{"formula": "W2S3Te", "sg": "Imm2", "xc": "PET-OMat-S+D3(BJ) (machine-learned potential)", "cell volume per atom [Å3/atom]": 19.5}
{"formula": "trigonal MgCd5S3Se3", "sg": "P3m1, trigonal", "xc": "PET-OMAD-S (machine-learned potential)", "cell volume per atom [Å3/atom]": 26.1}
{"formula": "spinel Sn3N4", "sg": "Fd-3m, cubic", "case": "at p = 12 GPa", "xc": "DFT-PBE", "cell volume per atom [Å3/atom]": 12.8}
{"formula": "CoNi3Si8", "sg": "C2/m", "case": "+1.5% uniaxial strain along [010]", "xc": "GFN1-xTB (tight binding)", "cell volume per atom [Å3/atom]": 14.6}
{"formula": "cubic ScN", "case": "(001) in-plane biaxial strain of +2%", "xc": "AM05", "cell volume per atom [Å3/atom]": 11.5, "experimental value": "unstrained ScN (Fm-3m): volume 11.46 Å³/atom (diffraction)"}
{"formula": "Ga2AlP3", "sg": "P3m1", "xc": "PET-MAD-S 1.6 (machine-learned potential)", "cell volume per atom [Å3/atom]": 20.3}
{"formula": "Zn2Br3I", "sg": "P-6m2", "xc": "SevenNet-0 (machine-learned potential)", "cell volume per atom [Å3/atom]": 31.6}
{"formula": "gamma-Nb4N3", "sg": "I4/mmm", "case": "+3% biaxial strain in the (001) plane", "xc": "DFT-PBEsol", "cell volume per atom [Å3/atom]": 12.2}